DFT results

rhombohedral ordered MoS$_{1.5}$Se$_{0.5}$ (space group #160); r²SCAN+D3(BJ); cell volume per atom: 18.5 Å³/atom
orthorhombic AgAlCd$_2$Se$_4$ (space group #38); PET-MAD-S 1.6 (machine-learned potential); cell volume per atom: 27.0 Å³/atom
Zr3PO (space group R-3), R-3 order with 62% unlike pairs; DFT (PBEsol); cell volume per atom: 17.0 Å³/atom
tetragonal Fe$_3$Ga$_4$Ru (space group #123); HSE06 hybrid DFT (remark: doubtful: it relaxed to a cell whose proportions differ from the given one's by over 8%); cell volume per atom: 13.8 Å³/atom
NbRh2Al (space group Fm-3m); DFT (PBEsol); cell volume per atom: 14.8 Å³/atom
Br (space group C2/m), at 4 GPa; PBEsol+D3(BJ); cell volume per atom: 24.7 Å³/atom; vs observed: Br (Cmce) at ambient pressure: volume 32.25 Å³/atom (80 K, diffraction)
rhombohedral CrMn$_3$W$_2$ (space group #166); r2SCAN meta-GGA (remark: doubtful); cell volume per atom: 13.0 Å³/atom
cubic CoNbSi (space group #216); DFT (PBEsol); cell volume per atom: 14.4 Å³/atom
rhombohedral AsCsNa$_2$ (space group #166); DFT (PBEsol); cell volume per atom: 33.4 Å³/atom
cubic CuF$_6$Rb$_2$Rh (space group #225); PET-MAD-S 1.6+D3(BJ) (machine-learned potential); cell volume per atom: 14.2 Å³/atom
alpha-krypton(II) fluoride, at 2 GPa; r²SCAN+D3(BJ); cell volume per atom: 16.3 Å³/atom
CNH6F (space group R3m); rev-vdW-DF2; cell volume per atom: 8.3 Å³/atom
V3Ru2Fe (space group P4/mmm), at 12 GPa; MACE-MPA-0 (machine-learned potential); cell volume per atom: 12.4 Å³/atom
tetragonal CoIn$_2$Ni$_5$ (space group #139); AM05; cell volume per atom: 12.5 Å³/atom
orthorhombic As$_4$Be$_2$GeSi (space group #42); r2SCAN meta-GGA; cell volume per atom: 19.4 Å³/atom
CaLaAuSSe2 (space group Cmcm), at 6 GPa; DFT (PBEsol); cell volume per atom: 21.9 Å³/atom
orthorhombic CsMgPbRb (space group #40); r2SCAN meta-GGA; cell volume per atom: 46.8 Å³/atom
Ti5Ir3 (space group Im-3m); mBEEF; cell volume per atom: 14.7 Å³/atom
trigonal Ag$_3$NiPt$_4$ (space group #156); MACE-MPA-0 (machine-learned potential); cell volume per atom: 15.9 Å³/atom
trigonal NiRu$_7$W$_2$ (space group #156); HSE06 hybrid DFT; cell volume per atom: 13.5 Å³/atom
orthorhombic niobium digermanide (space group #62); HSE06 hybrid DFT; cell volume per atom: 16.8 Å³/atom
hexagonal FGeO$_3$PbTl (space group #187), at 10 GPa; DFT-LDA; cell volume per atom: 16.4 Å³/atom
Sc4In3N7 (space group I4/mmm); PET-OMAD-S (machine-learned potential); cell volume per atom: 11.8 Å³/atom
Cd2SnS3 (space group Immm); SevenNet-l3i5 (machine-learned potential); cell volume per atom: 22.1 Å³/atom
tetragonal Ag$_8$Fe (space group #139); DFT (PBEsol); cell volume per atom: 16.2 Å³/atom
orthorhombic chromium monoboride; DFT (PBEsol); cell volume per atom: 8.1 Å³/atom; vs observed: volume 8.50 Å³/atom (diffraction)
monoclinic MoO$_8$RuW (space group #8), +0.75% biaxial strain in the (100) plane; MACE-MPA-0 (machine-learned potential); cell volume per atom: 14.1 Å³/atom
orthorhombic B$_3$TaTiV (space group #44); DFT (PBEsol); cell volume per atom: 10.9 Å³/atom
orthorhombic Co$_5$Cu (space group #65); MACE-MPA-0 (machine-learned potential); cell volume per atom: 11.1 Å³/atom
orthorhombic HfNb$_4$Ta$_3$ (space group #65); MACE-MPA-0 (machine-learned potential); cell volume per atom: 18.8 Å³/atom
cubic AgMgPd$_2$ (space group #216); DFT (PBEsol); cell volume per atom: 15.6 Å³/atom
tetragonal Ga$_6$NiSr (space group #123); DFT-LDA; cell volume per atom: 17.5 Å³/atom